Q: What does r2SCAN+rVV10 give for AuSn2 in P-3m1?
A: The bulk modulus is 64 GPa.

Q: What does PBEsol give for Bi$_{4}$Te in P$\bar{3}$m1, #164?
A: The bulk modulus is 48 GPa.

Q: What does PBEsol give for HfAlAs in P4/nmm, #129?
A: The bulk modulus is 89 GPa.

Q: What does r2SCAN+U give for calcite-type iron(III) borate in R$\bar{3}$c, #167?
A: The bulk modulus is 196 GPa.
Experimentally, it has a bulk modulus of 200.1 GPa (rhombohedral calcite-type, low-pressure high-spin, single crystal, 298 K, single-crystal XRD).

Q: What does r2SCAN+U give for CuMg$_{5}$O$_{6}$ in C2/m, #12?
A: The bulk modulus is 165 GPa.

Task: estimate the r2SCAN result for Tl$_{2}$Ba$_{2}$Mg$_{11}$Sb$_{2}$F$_{34}$ in P$\bar{1}$, #2.
Answer: bulk modulus 56 GPa

Q: What does r2SCAN+U give for scandium orthotantalate in Cmmm, #65?
A: The bulk modulus is 208 GPa.

Task: estimate the r2SCAN+rVV10 result for CsGaTe$_{2}$ in I4/mcm, #140.
Answer: bulk modulus 21 GPa